{"compound": "LiCu3TiS4", "space_group": "P-43m", "method": "hybrid DFT (HSE06)", "volume [Å³/atom]": 19}
{"compound": "Na2MnGe2Se6", "space_group": "I4/mcm", "expt.": "volume 26.19 Å³/atom (153 K, diffraction)", "method": "revPBE", "volume [Å³/atom]": 30}